DFT results

zincochromite (ZnCr2O4) by revPBE+D3 -> formation energy -1.78 eV/atom; vs experimental value: formation enthalpy -2.2921 eV/atom (298 K)
monoclinic lanthanum titanium oxide La2Ti2O7 (P21) by PBE -> formation energy -3.33 eV/atom
ZnB12O14(OH)10 (P21/c) by r2SCAN -> formation energy -2.06 eV/atom
rock-salt LaP (Fm-3m) by revTPSS -> formation energy -1.63 eV/atom; vs experimental value: formation enthalpy -72.2 kcal/mol (NaCl type)
Ba2B10O17 (P-1) by r2SCAN -> formation energy -2.77 eV/atom
cubic Hf3N4 (I-43d) by r2SCANh -> formation energy -1.81 eV/atom
K2Cd(CN)4 (Fd-3m) by revPBE -> formation energy -0.07 eV/atom
cubic CdTe by PBE -> formation energy -0.46 eV/atom; vs experimental value: formation enthalpy -92.5 kJ/mol, or -0.479 eV/atom (single crystal, 298 K)
monoclinic CuO (C2/c) by BLYP -> formation energy -0.69 eV/atom; vs experimental value: formation enthalpy -155.2 kJ/mol (monoclinic, 298 K)
neodymium orthoferrite (NdFeO3) by BEEF-vdW -> formation energy -2.41 eV/atom; vs experimental value: formation enthalpy -1362 kJ/mol, or -2.824 eV/atom (298.15 K)
ZrPt (Cmcm) by r2SCANh -> formation energy -1.27 eV/atom; vs experimental value: formation enthalpy -190 kJ/mol, or -0.99 eV/atom
half-Heusler TiCoSn by PBEsol -> formation energy -0.36 eV/atom
tetragonal nickel boride Ni2B (I4/mcm) by PBEsol -> formation energy -0.35 eV/atom; vs experimental value: formation enthalpy -63.8 kJ/mol (tetragonal, 298 K)
hexagonal iridium silicide IrSi3 (P63mc) by LAK -> formation energy 0.17 eV/atom
tetragonal yttrium chromium oxide YCrO4 (I41/amd) by r2SCAN+rVV10 -> formation energy -2.87 eV/atom
scheelite CaWO4 by r2SCAN0 -> formation energy -2.82 eV/atom; vs experimental value: formation enthalpy -1684 kJ/mol (scheelite, 298 K)
monoclinic tungsten chloride WCl4 (C2/m) by vdW-DF-cx -> formation energy -1.01 eV/atom; vs experimental value: formation enthalpy -0.929 eV/atom (298 K)
tetragonal NaYTe4O10 (P42/nbc) by RPBE -> formation energy -1.42 eV/atom
orthorhombic chromium chloride CrCl2 (Pnnm) by LAK -> formation energy -1.58 eV/atom; vs experimental value: formation enthalpy -398 kJ/mol (298 K, solution calorimetry)
Ni2ZrSn (Fm-3m) by B3LYP -> formation energy -0.51 eV/atom
orthorhombic cesium lutetium sulfide CsLu7S11 (Cmce) by revPBE -> formation energy -1.95 eV/atom
schafarzikite (FeSb2O4) by r2SCAN+D4 -> formation energy -1.42 eV/atom
orthorhombic calcium magnesium silicide CaMgSi (Pnma) by OFR2 -> formation energy -0.47 eV/atom
RbBi2 (Fd-3m) by rev-vdW-DF2 -> formation energy -0.37 eV/atom
sigma-Ta2Al (P42/mnm) by PBE -> formation energy -0.25 eV/atom; vs experimental value: formation enthalpy -34.2 kJ/mol (298 K, Knudsen effusion mass spectrometry)
monoclinic GaTe (C2/m) by PBEsol -> formation energy -0.31 eV/atom; vs experimental value: formation enthalpy -78.8 kJ/mol (298 K, calorimetry)
β-UO3 (P21) by revPBE (remark: it relaxed far from the starting structure) -> formation energy -2.86 eV/atom; vs experimental value: formation enthalpy -1225 kJ/mol, or -3.174 eV/atom (β, 298 K)
wurtzite CdS (P63mc), on the r2SCAN+rVV10 structure by RPA -> formation energy -0.78 eV/atom; vs experimental value: formation enthalpy -0.7742 eV/atom (hexagonal, 298 K)
orthorhombic cesium dysprosium cadmium selenide CsDyCdSe3 (Cmcm) by r2SCAN0 -> formation energy -1.71 eV/atom
α-MoSi2 (I4/mmm) by rev-vdW-DF2 -> formation energy -0.47 eV/atom; vs experimental value: formation enthalpy -131.8 kJ/mol (tetragonal, 298 K)
rhodochrosite (MnCO3) (R-3c) by PBE -> formation energy -1.42 eV/atom; vs experimental value: formation enthalpy -894.1 kJ/mol (298 K)
chalcopyrite CuAlS2 by BLYP -> formation energy -0.95 eV/atom